First-principles data

SnGeSi<sub>2</sub>O<sub>8</sub> (space group C2, #5), -0.8% [100] uniaxial strain | DFT (r2SCAN) | mean atomic volume: 15.0 Å³ per atom
Ca<sub>3</sub>GeS (space group Imma, #74), -3% [010] uniaxial strain | DFT (LDA) | mean atomic volume: 26.6 Å³ per atom
hafnium zirconate (HfZrO<sub>4</sub>) (space group Cmmm, #65), (001) biaxial strain, ε = +1% | SevenNet-l3i5 (machine-learned potential) | mean atomic volume: 13.2 Å³ per atom
ScAlN2 (space group P-3m1) | DFT-PBEsol | mean atomic volume: 9.7 Å³ per atom
monoclinic ruthenium tetraphosphide | PET-MAD-S 1.6 (machine-learned potential) | mean atomic volume: 15.7 Å³ per atom; vs measured: RuP4 (P-1): volume 15.44 Å³/atom (diffraction)
diamond cubic elemental silicon | DFT-PBE | mean atomic volume: 20.4 Å³ per atom; vs measured: volume 20.02 Å³/atom (diffraction)
Ti<sub>2</sub>GeSiO<sub>8</sub> (space group C2/m, #12) | DFT (r2SCAN) | mean atomic volume: 9.5 Å³ per atom
W7Mo (space group C2/m), -2.4% biaxial strain in the (001) plane | PET-OMAD-S (machine-learned potential) | mean atomic volume: 15.3 Å³ per atom